DFT results

DFT-PBEsol run on zinc-blende AlN, -0.75% uniaxial deformation along [111] finished: wavenumber of the lowest-lying optical phonon at the Brillouin zone centre (negative if imaginary) = 654.9 cm-1, isotropic average of the lattice thermal conductivity tensor at 300 K = 291.9 W/(m·K), in-plane (⊥ c) lattice thermal conductivity at 300 K = 289.1 W/(m·K), c-axis lattice thermal conductivity at 300 K = 297.4 W/(m·K), Tr(κL)/3 at 300 K with zero isotopic mass variance = 292.4 W/(m·K); vs experimental value: unstrained AlN (P63mc): thermal conductivity 170 W/(m K) (packaging material), thermal conductivity 250 W/(m K) (ceramic); unstrained AlN (hexagonal, P63mc): thermal conductivity 285 W/(m K)
DFT (LDA) run on tetragonal PdRu4Si5 (space group P4/mmm) finished: DOS within ~0.2 eV of EF = 0.214 states/eV per atom
mBEEF run on tetragonal Ni3PtSi2 (space group P4mm) finished: theoretical energy gap = 0.00 eV
HISS run on orthorhombic Ni5Ta (space group Cmmm), ε_biax = -1.5% in the (001) plane finished: theoretical energy gap = 0.00 eV
DFT (LDA) run on HfScCu (space group P4/nmm), on the lattice of HfTiCu finished: magnetic moment per atom = 0.07 μB/atom
r2SCAN-L run on cubic SiTe (space group F-43m) finished: DOS within ~0.2 eV of EF = 0.446 states/eV per atom, Fermi-surface average of vF = 4.772 10⁵ m/s
DFT-PBEsol run on LaTiBiO6 (space group P312) finished: volume = 14.2 Å^3/atom
DFT-PBEsol run on monoclinic InTl3K2Br6 (space group C2), ε_biax = +1.5% in the (001) plane finished: volume = 35.4 Å^3/atom
r2SCAN+rVV10 run on ZnO finished: volume = 11.7 Å^3/atom; vs experimental value: volume 11.80 Å³/atom (diffraction)
DFT-r2SCAN run on monoclinic SnCa4GeP4 (space group Cm) finished: volume = 23.5 Å^3/atom
HISS run on tetragonal Al6GaCuLa2 (space group P4mm) finished: volume = 20.1 Å^3/atom
r2SCAN0 run on monoclinic SnMgPb2Te4 (space group P2/m) finished: theoretical energy gap = 1.17 eV
rVV10 run on triclinic Bi2AsPSe8 (space group P1) (remark: without LO-TO splitting) finished: highest-frequency Γ mode without LO–TO splitting = 379 cm-1
HSE12s run on monoclinic CuBO2 (space group C2/m) (remark: without LO-TO splitting) finished: highest-frequency Γ mode without LO–TO splitting = 1296 cm-1
DFT-r2SCAN run on tetragonal PdPt2Ni (space group P4/mmm) (remark: without LO-TO splitting) finished: highest-frequency Γ mode without LO–TO splitting = 247 cm-1
DFT-PBEsol run on delta-Ni2Al3 (space group P-3m1), -3% uniaxial deformation along [11-20] finished: DOS within ~0.2 eV of EF = 0.261 states/eV per atom, E(ε) − E(0) = 8.408 meV atom⁻¹, uniaxial normal stress (compression negative) = -6.615 GPa